## Ba2YInTe5 in Cmc21
DFT-PBE results
volume: 37.3 Å³ per atom
experiment: volume 35.49 Å³/atom (153 K, diffraction)

## CdNa₂Ge₂S₆ in Cc, at the r2SCAN geometry
DD-RSH-CAM with spin-orbit coupling results
calculated band gap: 4.35 eV

## ErPt3 in Pm-3m
r2SCAN+rVV10 results
volume: 16.6 Å³ per atom
experiment: volume 16.63 Å³/atom (diffraction)

## orthorhombic SiP in Cmc21
optB88-vdW results
lattice constant a: 3.544 Å
lattice constant b: 20.698 Å
lattice constant c: 13.741 Å
experiment: a = 3.526, b = 20.563, c = 13.666 Å (293 K, diffraction, on the paper's own axes)

## CaCu5-type Ni₅La
revPBE results
bulk modulus: 126 GPa
experiment: bulk modulus 127 GPa (hexagonal)

## Pd₂EuSi₂ in I4/mmm
r2SCAN+D4 results
spin moment of Eu: 6.70 μB

## ZrSe₃ in P2₁/m
r2SCANh results
lattice constant a: 5.495 Å
lattice constant b: 3.773 Å
lattice constant c: 9.738 Å
cell angle β: 97.66 degrees
experiment: a = 5.415, b = 3.753 Å (monoclinic quasi-1D ZrSe3, 300 K, powder XRD, on the paper's own axes)

## BaCu2GeS4 in P3121
r2SCAN0 results
formation energy: -1.08 eV per atom